Computed values

Within SCAN+rVV10, tetragonal CS$_2$ (P4$_2$/mnm) is found to have a volume of 25.9 Å³/atom. Within PBEsol, rhombohedral Be$_4$CdSe$_2$Te$_3$ (R3m) is found to have a volume of 22.1 Å³/atom. Ag2SnGeTe4 (Fmm2) was studied in PET-OMat-S (machine-learned potential), where its volume equals 33.8 Å³/atom. Within PBEsol, tetragonal ZrNbPd$_{12}$Sb$_2$ (I4/mmm) (-0.8% uniaxial strain parallel to [100]) is found to have a volume of 15.6 Å³/atom. rhombohedral ordered In$_{0.6}$Al$_{0.4}$P (R3m) was studied in PET-OMat-S (machine-learned potential), where its volume equals 24.1 Å³/atom. Within r2SCAN+D3(BJ), trigonal Zr$_3$S$_2$Se$_2$Te$_2$ (P$\bar{3}$m1) (+1% equibiaxial strain in (0001)) is found to have a volume of 26.7 Å³/atom. orthorhombic ordered NbMo$_{0.5}$W$_{0.5}$PtAl$_5$ (Fmm2) (under 5 GPa pressure) was studied in r2SCAN, where its volume equals 14.8 Å³/atom. trigonal Cd$_6$S$_2$SeTe$_3$ (P3m1) was studied in PBEsol, where its volume equals 29.6 Å³/atom. tetragonal AgHg$_5$Cu (I4mm) was studied in r2SCAN, where its volume equals 20.8 Å³/atom. Within r2SCAN, orthorhombic MgTa$_2$S$_4$ (Pnnm) is found to have a volume of 17.9 Å³/atom. Within rVV10, C14H14N4O4 (P-1) is found to have a volume of 9.2 Å³/atom. In the lab, it shows a volume of 9.93 Å³/atom (298 K, diffraction). Within r2SCAN+D3(BJ), monoclinic H$_3$PS$_4$ (Cm) is found to have a volume of 19.9 Å³/atom. Within rev-vdW-DF2, Mo2VReTe8 (Imm2) (+2% biaxial strain in the (010) plane) is found to have a volume of 25.9 Å³/atom. Within HISS, monoclinic HfMo$_3$C$_2$N$_2$ (C2/m) is found to have a volume of 10.5 Å³/atom. Within LAK, tetragonal NbCo$_3$ (I4/mmm) (under 6 GPa pressure) (remark: doubtful: the cell isn't fully relaxed) is found to have a volume of 12.8 Å³/atom. hexagonal NaNbS$_2$ (P$\bar{6}$m2) was studied in r2SCAN+D3(BJ), where its volume equals 17.6 Å³/atom. Experiment gives NaNbS2 (P63/mmc) a volume of 17.81 Å³/atom (diffraction). monoclinic ScTaCoSi$_2$ (C2/m) was studied in PBEsol, where its volume equals 14.5 Å³/atom. tetragonal Ag$_2$CoSnS$_4$ (I$\bar{4}$) (-0.5% equibiaxial strain in (001)) was studied in PBEsol, where its volume equals 21.4 Å³/atom. tetragonal V$_5$WRu$_4$ (P4/mmm) was studied in HSEsol, where its volume equals 13.1 Å³/atom. Within PBEsol, tetragonal TaW$_2$Mo$_3$ (I4/mmm) is found to have a volume of 15.8 Å³/atom. CdSiP$_2$ chalcopyrite (-1.5% equibiaxial strain in (001)) was studied in OFR2, where its volume equals 20.8 Å³/atom. rhombohedral MgLaPd$_2$ (R$\bar{3}$m) was studied in PBEsol, where its volume equals 21.1 Å³/atom. Hf5C4N (R-3m) was studied in PET-OMat-S (machine-learned potential), where its volume equals 12.4 Å³/atom. Within rev-vdW-DF2, Ge2Ga2S5 (P-3m1) is found to have a volume of 19.3 Å³/atom. monoclinic MoTlOCl$_4$ (C2) (+1% uniaxial strain parallel to [001]) was studied in rev-vdW-DF2, where its volume equals 23.8 Å³/atom. Within PET-OMAD-S (machine-learned potential), hexagonal TaSn$_2$ (P6$_4$22) is found to have a volume of 20.1 Å³/atom. Experimentally, TaSn2 (Fddd) has a volume of 22.04 Å³/atom (diffraction). tetragonal K$_4$Cd$_4$As$_2$BiSb (I4mm) (-3.6% equibiaxial strain in (110)) was studied in HSE06, where its volume equals 28.9 Å³/atom. Within PBEsol, tetragonal FeCuGa$_2$ (P4/mmm) (+2.4% uniaxial strain parallel to [001]) is found to have a volume of 12.5 Å³/atom. Within r2SCAN, RbSeO2F (P21/m) (+1.6% biaxial strain in the (001) plane) is found to have a volume of 20.6 Å³/atom. trigonal CeAg3Bi2 (P-3m1) was studied in SevenNet-0 (machine-learned potential), where its volume equals 25.3 Å³/atom. orthorhombic SrSnO$_3$ (Imma) (under 5 GPa pressure) was studied in PET-MAD-S 1.6 (machine-learned potential), where its volume equals 12.9 Å³/atom. Experiment gives SrSnO3 (Pnma) at ambient pressure a volume of 13.13 Å³/atom (diffraction). Within MACE-MPA-0 (machine-learned potential), orthorhombic CoCu$_4$Al$_7$ (Cmm2) is found to have a volume of 14.2 Å³/atom.